DFT results

formula & symmetry & case & method & remark & result & measured \\
\hline
TiO$_{2}$-B & - & +3.6% uniaxial strain along [010] & GLLB-SC & - & average electron effective mass 3.18 mₑ & unstrained TiO2 (anatase, I41/amd): electron mass = 1 m_e (approximate) \\
2H-Au & - & - & EAM (force field) & - & lowest zone-center optical phonon frequency (negative if imaginary) 52.63 cm-1 & - \\
MgZn5Se3Te3 & P3m1 & - & DFT (PBEsol) & - & ρ 5.204 g cm⁻³; average distance from each atom to its closest neighbor 2.501 Å; lattice constant a 4.170 Å; lattice parameter c 20.57 Å; ⟨d$_{NN}$⟩ (Zn site, 4-fold coordination) 2.551 Å & - \\
HfGeSi$_{2}$O$_{8}$ & Pm, No. 6 & +1.5% biaxial strain in the (010) plane & DFT (PBE) & - & average electron effective mass 0.54 mₑ & - \\
SnGeO$_{4}$ & P$\bar{4}$2$_{1}$m, No. 113 & - & PBE+U & - & average electron effective mass 0.18 mₑ & - \\
Ga$_{6}$AlP$_{2}$As$_{5}$ & Cm, No. 8 & -0.5% uniaxial strain along [100] & DFT (PBEsol) & - & computed minimum direct energy gap 0.713 eV & - \\
δ-TaN & Fm$\bar{3}$m, No. 225 & - & DFT (PBE) & doubtful: it includes the strain energy of another functional's geometry & ΔH$_{f}$ -0.8 eV atom⁻¹ & TaN (phase not stated): formation enthalpy = -252.3 kJ/mol (298 K) \\
Fe$_{5}$Co$_{3}$Ni$_{2}$ & P4/mmm, No. 123 & - & DFT (PBEsol) & - & ΔH$_{f}$ 0.0 eV atom⁻¹ & - \\
GaRu$_{2}$Al & Fm$\bar{3}$m, No. 225 & on the lattice of GaNi2Al & r2SCAN meta-GGA & without LO-TO splitting & highest optical phonon frequency at Γ 399 cm-1 & - \\
CaZnO2 & P-4m2 & +1.5% biaxial strain in the (001) plane, other dimensions held & DFT (PBEsol) & without LO-TO splitting & highest optical phonon frequency at Γ 443 cm-1 & - \\
BiSbSe2Te & R3m & - & PBE+D3(BJ) & without LO-TO splitting & highest optical phonon frequency at Γ 181 cm-1 & highest zone-centre phonon = 186.6 cm⁻¹ (5 K, polarised Raman scattering) \\
AlGaNAs & Pm, No. 6 & - & PET-OMat-S (machine-learned potential) & - & ΔH$_{f}$ -0.4 eV atom⁻¹ & - \\
CuCr$_{2}$S$_{2}$Te$_{2}$ & Cm, No. 8 & -2.25% biaxial strain in the (100) plane & DFT (PBEsol) & - & magnetization M 0.7 μ_B/atom & - \\
Pb$_{2}$ZrTiO$_{6}$ & Pmm2, No. 25 & +0.5% biaxial strain in the (001) plane & MACE-MPA-0 (machine-learned potential) & - & cell volume per atom 15 Å³ per atom & - \\
TiVWN3 & P3m1 & - & DFT-LDA & - & density of states within about 0.2 eV of the Fermi energy 0.510 states/eV per atom & - \\
Ti$_{2}$GaAl & Cmmm, No. 65 & - & DFT (PBE) & - & density of states within about 0.2 eV of the Fermi energy 0.824 states/eV per atom; average Fermi velocity 3.292 10⁵ m/s; Voigt–Reuss–Hill shear modulus 67.38 GPa; E$_{Hill}$ 169.0 GPa; Poisson's ratio (Hill) 0.254; longitudinal acoustic velocity (polycrystalline average) 6.402 km s⁻¹ & - \\